First-principles data

GAM run on ordered Hf0.5Ti0.5Se2 [No. 31] (remark: doubtful: the gap is so narrow that the bands may be inverted) finished: harmonic average of the effective mass of holes over crystal directions = 0.951 m_e
r2SCAN meta-GGA run on NbCrN [P4/nmm], -2% uniaxial strain along [001] finished: near-Fermi-level density of states (DOS, window half-width ≈ 0.2 eV) = 0.369 states/eV per atom, strain energy per atom = 6.948 meV atom⁻¹, uniaxial normal stress (compression negative) = -10.18 GPa
GGA-PBEsol run on SnPbAg2S2Se2 [No. 5] finished: minimum optical phonon frequency ω_min at the Γ point (imaginary modes negative) = 30.18 cm-1
PBEsol+DMFT run on Mo2CoPt5 [Amm2] finished: highest long-lived on-site d-electron moment in the paramagnetic (PM) phase = 0.876 Bohr magnetons, largest unscreened (instantaneous) d-shell local moment = 1.810 Bohr magnetons, m*/m_band = 1.592
GGA-PBEsol run on CdPtH6 [R-3] finished: ΔE_f = 0.0 eV/atom
r2SCAN meta-GGA run on SrIn2O4 (strontium indium oxide) [No. 4] finished: static relative permittivity = 12; vs expt.: SrIn2O4 (Pnma): static permittivity 12.3 (polycrystal, 96.5% dense, microwave dielectric measurement)
HISS run on Pd2MgCaGe2 [No. 164] finished: theoretical energy gap = 0.0 eV
OFR2 run on Zr6BSi2 [No. 189], in the Ti6BSi2 lattice finished: near-Fermi-level density of states (DOS, window half-width ≈ 0.2 eV) = 0.816 states/eV per atom
HSE06 hybrid DFT run on Mg2GeTe4 [No. 121] (remark: without LO-TO splitting) finished: highest optical phonon frequency at Γ = 249 cm-1
GGA-PBEsol run on In2Ba [No. 227] (remark: without LO-TO splitting) finished: highest optical phonon frequency at Γ = 155 cm-1
vdW-DF3-opt1 run on HfSrP2O8 [No. 147] (remark: doubtful: this method may have relaxed the cell to another structure than the given one) finished: theoretical energy gap = 4.9 eV
optPBE-vdW run on AlGe [No. 8] (remark: doubtful: it includes the strain energy of another functional's geometry) finished: ΔE_f = 0.0 eV/atom
GGA-PBEsol run on Na7BiO6 [R3] finished: elastic tensor component C33 = 80.41 GPa, elastic tensor component C44 = 34.85 GPa, Poisson's ratio ν_H in the Hill approximation = 0.355, longitudinal acoustic velocity (polycrystalline average) = 4.598 km/s, polycrystalline transverse sound velocity = 2.181 km/s, θ_D^el = 304.8 K
r2SCAN meta-GGA run on CaMg3Se4 [Cm], -3.6% uniaxial strain along [010] finished: minimum optical phonon frequency ω_min at the Γ point (imaginary modes negative) = 33.73 cm-1, average electronic part of the relative permittivity = 4.155, orientationally averaged refractive index in the long-wavelength limit = 2.038
optB88-vdW run on ordered AuGaSe1.5Te0.5 [No. 5] (remark: doubtful: it includes the strain energy of another functional's geometry) finished: ΔE_f = -0.3 eV/atom
HSE06 hybrid DFT run on AuAg5Mg3Ca3 [No. 8] finished: near-Fermi-level density of states (DOS, window half-width ≈ 0.4 eV) = 0.404 states/eV per atom, alloy formation enthalpy from the R-3m parent compounds CaMgAu2 and CaMgAg2 = -5.672 meV atom⁻¹
SevenNet-0 (machine-learned potential) run on IrPtLaGe2 [No. 119] (remark: without LO-TO splitting) finished: highest optical phonon frequency at Γ = 205 cm-1
GGA-PBEsol run on HfSi (hafnium monosilicide) [No. 225] finished: near-Fermi-level density of states (DOS, window half-width ≈ 0.2 eV) = 0.275 states/eV per atom, mean magnitude of the group velocity on the Fermi surface = 4.466 10⁵ m/s, Voigt–Reuss–Hill shear modulus = 46.59 GPa, VRH Young's modulus = 124.6 GPa, elastic tensor component C11 = 306.2 GPa, elastic tensor component C12 = 38.62 GPa
GGA-PBEsol run on VZr2HfN4 [No. 139] (remark: not the ground state) finished: ΔE_f = -1.7 eV/atom
r2SCAN meta-GGA run on Ga2CdBa2O6 [No. 12] finished: ΔE_f = -2.1 eV/atom
DFT-LDA run on CoNiCuSn2 [P3m1], on the lattice of CoNiCuAl2 finished: near-Fermi-level density of states (DOS, window half-width ≈ 0.2 eV) = 0.420 states/eV per atom
r2SCAN meta-GGA run on wurtzite-stannite ZnAg2SiS4 finished: ΔE_f = -0.6 eV/atom
BEEF-vdW run on Pt2TeSSe2 [C2/m] (remark: doubtful: it relaxed to a cell whose proportions differ from the given one's by over 8%) finished: ΔE_f = -0.3 eV/atom
MACE-MPA-0 (machine-learned potential) run on Pt3CaP [No. 107] finished: ΔE_f = -0.9 eV/atom
MACE-MPA-0+D3(BJ) (machine-learned potential) run on RuO4 [C2/c], at 1.5 GPa (remark: without LO-TO splitting) finished: highest optical phonon frequency at Γ = 939 cm-1
GGA-PBEsol run on Gd6As2PSb3 [C2/m] finished: ΔE_f = -1.4 eV/atom
GGA-PBEsol run on ordered Rb0.5Na0.5GaSi [No. 99] finished: ΔE_f = 0.0 eV/atom
AFQMC run on NaGeNO [Pmmn] finished: cohesive energy E_c = 4.107 eV/atom
G0W0+BSE run on YNbO4 [P2/c] finished: exciton binding energy (lowest direct state) = 1.082 eV, energy of the first bright exciton = 4.964 eV, n at 589 nm including e–h interaction = 2.219
r2SCAN meta-GGA run on PtTl2Br2Cl4 [No. 139] finished: ΔE_f = -0.9 eV/atom
rVV10 run on HgTe (mercuric telluride) [No. 21] finished: near-Fermi-level density of states (DOS, window half-width ≈ 0.4 eV) = 0.098 states/eV per atom
r2SCAN meta-GGA run on Cu2CaSiO4 [No. 121] finished: crystal density = 4.628 g/cm^3, mean nearest-neighbour (NN) spacing = 1.836 angstrom, unit cell dimension a = 5.048 angstrom, O-site bond length averaged over the 3 nearest neighbours = 1.912 angstrom